DFT results

[DFT-r2SCAN] CaTi(SO4)3 [R3c]: C11 = 89.3 GPa, C12 = 32.8 GPa, C13 = 65.3 GPa, C33 = 88.5 GPa, C44 = 52.5 GPa, C14 = -20.5 GPa
[DFT-r2SCAN] SrAg2GeSe2S2 [C2]: C44 = 15.9 GPa, C55 = 9.3 GPa, C66 = 18.8 GPa, C15 = 0.8 GPa, C25 = -2.7 GPa, C35 = 2.6 GPa
[DFT-r2SCAN] monoclinic Ca2 La1 O6 Sb1 [Pc]: C44 = 72.9 GPa, C55 = 61.1 GPa, C66 = 71.2 GPa, C15 = -0.6 GPa, C25 = -15.3 GPa, C35 = 16.3 GPa
[r²SCAN+rVV10 and r²SCAN] monoclinic Ag2 S1 Se2 Te1 [Cc]: C11 = 43.6 GPa, C12 = 25.4 GPa, C13 = 9.6 GPa, C22 = 73.1 GPa, C23 = 22.4 GPa, C33 = 29.7 GPa
[DFT-r2SCAN] CsLaP4O12 [P21]: C46 = 4.2 GPa
[r²SCAN+rVV10 and r²SCAN] orthorhombic Ge1 S2 Sn1 [Pmn21]: C44 = 25.1 GPa, C55 = 38.6 GPa, C66 = 26.7 GPa
[r²SCAN+U and HSE06] gillespite II (BaFeSi4O10): C44 = 29.8 GPa, C55 = 14.6 GPa, C66 = 52.3 GPa
[DFT-r2SCAN] tetragonal As4 Be1 Si2 Zn1 [I-4]: C11 = 133 GPa, C12 = 52.1 GPa, C13 = 54.7 GPa, C33 = 134 GPa, C44 = 70.0 GPa, C66 = 68.2 GPa
[r²SCAN and HSE06] tetragonal Ba2 Cu1 Ge2 O7 [P-421m]: C11 = 142 GPa, C12 = 71.4 GPa, C13 = 55.8 GPa, C33 = 108 GPa, C44 = 30.5 GPa, C66 = 45.9 GPa; vs experiment: C66 33.56 GPa (single crystal, 1.4 K, ultrasonic pulse-echo)
[DFT-r2SCAN] rhombohedral Nb1 O24 P6 Sb3 [R3]: C15 = -6.7 GPa
[r²SCAN+U and HSE06] tetragonal Mn2 O4 Ti1 [P4322]: C11 = 243 GPa, C12 = 101 GPa, C13 = 131 GPa, C33 = 192 GPa, C44 = 73.9 GPa, C66 = 37.6 GPa
[r²SCAN+U and HSE06] beta1-K2UF6: C11 = 79.2 GPa, C12 = 39.2 GPa, C13 = 26.1 GPa, C33 = 138 GPa, C44 = 18.8 GPa